In<sub>3</sub>PAs<sub>2</sub> (Cm); r2SCAN meta-GGA; relative energy taking the Pm atomic ordering with 44% unlike-species pairs as zero: 1.885 meV atom⁻¹
CeSF (P4/nmm); DFT (PBEsol); calculated E<sub>g</sub>: 0.00 eV; vs measured: band gap = 2.08 eV (optical absorption edge)